Ga3AlAs4 (space group I-42m, tetragonal), (100) in-plane biaxial strain of +1% by HSE06@PBE → computed direct band gap 1.425 eV; vs measured: Ga0.75Al0.25As (alloy, F-43m): band gap 1.81 eV (film, 300 K, direct, reflectivity)
RbKBrI (space group P4/mmm, tetragonal), +3.6% biaxial strain in (001), no Poisson relaxation by GW (G0W0@PBE) → computed direct band gap 6.105 eV
Y2GeSiO7 (space group Pm, monoclinic), (001) in-plane biaxial strain of +1% by HSE06@PBE → computed direct band gap 5.945 eV
In5BN6 (space group P3m1, trigonal) by HSEsol → computed direct band gap 0.734 eV
BaPdS2 (space group Imma, orthorhombic), in the PbPdS2 lattice by PBEsol → computed direct band gap 0.322 eV
Mg2TiSiO6 (space group R3, rhombohedral), pressurized to 6 GPa by r²SCAN0 → computed direct band gap 6.320 eV
Sn3GeO8 (space group Cmmm) by HSE06@PBE → computed direct band gap 2.297 eV
K2TaNbO6 (space group P4mm, tetragonal), (001) in-plane biaxial strain of +2% by r²SCAN → computed direct band gap 2.394 eV
α-quartz SiO2 (space group P3221, trigonal), (11-20) in-plane biaxial strain of +0.75% by HSE03 → computed direct band gap 7.695 eV; vs measured: unstrained SiO2 (P42/mnm): optical gap 8.75 eV (single crystal, 290 K, optical absorption threshold)
2H-CuGaO2 (space group P63/mmc, hexagonal), +2% biaxial strain in (0001), no Poisson relaxation by LDA → computed direct band gap 1.193 eV; vs measured: unstrained CuGaO2 (Pna21): band gap 1.47 eV (powder, diffuse reflectance absorption edge)
ScGaN2 (space group P-4m2, tetragonal), +3% strain applied along the [100] axis by GLLB-SC → computed direct band gap 4.122 eV
InAlP2 (space group P-4m2), +2% biaxial strain in the (001) plane by GW (G0W0@PBE) (remark: doubtful: the k-mesh, or the interpolation on it, may be too coarse) → computed direct band gap 1.944 eV; vs measured: Al0.5In0.5P (alloy, F-43m): smallest direct gap 2.69 eV (film, 5 K)
rock-salt CaS (space group Fm-3m, cubic), pressurized to 2 GPa by HSE06@PBE → computed direct band gap 4.425 eV; vs measured: CaS (Fm-3m) at ambient pressure: smallest direct gap 5.34 eV
HfZr2SiO8 (space group P-42m, tetragonal), pressurized to 7.5 GPa by HSE06@PBE → computed direct band gap 6.066 eV
Pb2TiSnO6 (space group Pmm2, orthorhombic), (001) in-plane biaxial strain of -1% by revPBE → computed direct band gap 1.866 eV
Ge2OF2 (space group C2/m, monoclinic), (001) in-plane biaxial strain of -1% by LDA → computed direct band gap 3.207 eV
Cu2ClI (space group P3m1, trigonal) by PBE0 → computed direct band gap 2.252 eV
AsPS4 (space group I-4, tetragonal) by LDA (remark: doubtful: the gap is so narrow that the bands may be crossed or inverted) → computed direct band gap 0.891 eV
Yb2SO (space group P4/mmm, tetragonal), (001) in-plane biaxial strain of -1% by PBE (remark: 4f levels left out) → computed direct band gap 2.085 eV
Hf2Ti2S4TeSe3, two-dimensional crystal by r²SCAN → computed direct band gap 0.210 eV
WMoS4, two-dimensional crystal, -1% equibiaxial in-plane strain by HSE06 → computed direct band gap 2.357 eV
MgCd2HgSe4 (space group Pmm2, orthorhombic), -1.5% strain applied along the [010] axis by HSE06@PBE → computed direct band gap 1.253 eV
HfZr3O8 (space group Pmm2, orthorhombic), -2.4% strain along [010], no Poisson relaxation by HSE06@PBE → computed direct band gap 6.309 eV
TiO2-II (space group Pbcn), +0.8% uniaxial strain along [001] by HSE06 → computed direct band gap 4.130 eV; vs measured: unstrained TiO2 (anatase, I41/amd): smallest direct gap 3.5 eV